Calculated properties

Formula, Symmetry, System, measured, Theory, Remark, Result
TiNi2As2, P-3m1, -, -, DFT (r2SCAN), -, average volume per atom 14.9 A^3/atom
La₃YC₈ (lanthanum yttrium carbide), "Immm, #71", -, -, hybrid DFT (HSE06), -, bulk modulus 102 GPa
InAl₅AsSb₅, "P3m1, #156", external pressure of 6 GPa, -, hybrid DFT (HSE06), without LO-TO splitting, highest optical phonon frequency at Γ 398 1/cm
Cs2LiAuF6, I4/mmm, +4.5% shear strain between [110] and [001], -, DFT (r2SCAN), -, mean nearest-neighbor separation 2.126 Å; minimum distance from Au to its nearest neighbors 1.940 Å; longest Au–neighbour distance in the first coordination sphere 1.940 Å
intermetallic Hf₆AuSn, "Pm3̄, #200", -, -, DFT (LDA), -, computed band gap 0.00 eV
LiScIrP (lithium scandium iridium phosphide), "F4̄3m, #216", -, -, DFT (r2SCAN), -, reciprocal of the direction-averaged inverse hole effective mass 0.260 mₑ
AuAgCl₆ (gold silver chloride), "P312, #149", -, -, MACE-MPA-0 (machine-learned potential), -, lowest q = 0 optical phonon frequency ν_opt (minus sign if imaginary) 57.63 1/cm
rhombohedral graphite (C), -, -, "a = 2.456, c = 10.044 Å (graphite, rhombohedral, hexagonal axes); C (hexagonal, P63/mmc): density = 2.27 g/cm³ (293 K)", r²SCAN+rVV10, -, length of lattice vector a 2.455 Å; c 10.03 Å; mass per unit volume 2.285 g/cm^3; mean nearest-neighbor separation 1.418 Å; minimum distance from C to its nearest neighbors 1.418 Å; longest C–neighbour distance in the first coordination sphere 1.418 Å
Ga2AlNP2, Imm2, at 2 GPa, -, hybrid DFT (HSE06), -, computed band gap 1.23 eV
Ba2In2O5, Ima2, +2.4% uniaxial strain along [100], "Ba2In2O5 (Ima2): optical gap = 2.94 eV (at an unstated temperature, by diffuse reflectance spectroscopy, on a polycrystal)", DFT (LDA), -, computed band gap 0.78 eV
VAuGa, P-62m, -, -, hybrid DFT (HSE06), not the ground state, computed band gap 0.00 eV
ZrTaB₄ (zirconium tantalum boride), "Immm, #71", -, -, optB88-vdW, -, average volume per atom 9.8 A^3/atom
KSbS₂, "C2/c, #15", -, -, DFT (r2SCAN), without LO-TO splitting, highest optical phonon frequency at Γ 335 1/cm
MnFe7, Fm-3m, -, -, TM, -, computed band gap 0.00 eV
WFe5, P-62m, on the lattice of WNi5, -, EAM (force field), without LO-TO splitting, highest optical phonon frequency at Γ 307 1/cm
Ga4Al2P5Sb, P3m1, on the lattice of Ga4Al2As5Sb, -, DFT (PBEsol), -, computed band gap 0.00 eV